First-principles data

According to PET-OMat-S (machine-learned potential), NiCoZrSi2 (I-4m2, #119) (+2% uniaxial strain along [001]) has an average volume per atom of 13.7 Å³/atom.

According to WC, ordered AlP0.4As0.6 (I-4m2, #119) (at 3 GPa) has an average volume per atom of 21.1 Å³/atom.

According to PET-MAD-S 1.6+D3(BJ) (machine-learned potential), SnLiKS2 (C2/m, #12) (at 4 GPa) has an average volume per atom of 22.0 Å³/atom.

At the DFT-LDA level, yttrium oxyselenide (Y2O2Se) (P-3m1, #164) (+2.4% biaxial strain in the (0001) plane) shows an average volume per atom of 17.0 Å³/atom.

At the AM05 level, ZnO2 (Pa-3) (-4.5% biaxial strain in the (001) plane) shows an average volume per atom of 9.2 Å³/atom.

According to revTPSS, InSc2YN4 (Cmmm, #65) has an average volume per atom of 12.7 Å³/atom.

At the CHGNet 0.3.0 (machine-learned potential) level, magnetite (iron(II,III) oxide) (at 20 GPa) shows an average volume per atom of 10.1 Å³/atom. Experimentally, Fe3O4 (Fd-3m) at ambient pressure has a volume of 10.57 Å³/atom (diffraction).

According to HSE06+D3(BJ), Ga2InTeSe2 (P3m1, #156) (+3.6% biaxial strain in the (0001) plane) has an average volume per atom of 28.0 Å³/atom.

According to DFT (PBEsol), BeZn2STe2 (P63mc) (+3% biaxial strain in the (11-20) plane) has an average volume per atom of 23.9 Å³/atom.

According to PET-MAD-S 1.6 (machine-learned potential), PbRhZrLi (F-43m, #216) has an average volume per atom of 17.5 Å³/atom.

At the OFR2 level, Co2La2Ca (P2/m, #10) shows an average volume per atom of 25.9 Å³/atom.

At the SOGGA level, WNb3 (Fm-3m, #225) shows an average volume per atom of 16.8 Å³/atom.

According to HISS, Al2PtV (P4/mmm, #123) has an average volume per atom of 13.9 Å³/atom.

According to HSE06 hybrid DFT, SnSr2S4 (Ama2, #40) has an average volume per atom of 27.4 Å³/atom. When it is measured, the volume is 26.61 Å³/atom (diffraction).

At the PET-OMat-S (machine-learned potential) level, PbGe3 (P-4m2) shows an average volume per atom of 28.5 Å³/atom.

At the HSE06 hybrid DFT level, ThHfI8 (I-4m2, #119) shows an average volume per atom of 38.7 Å³/atom.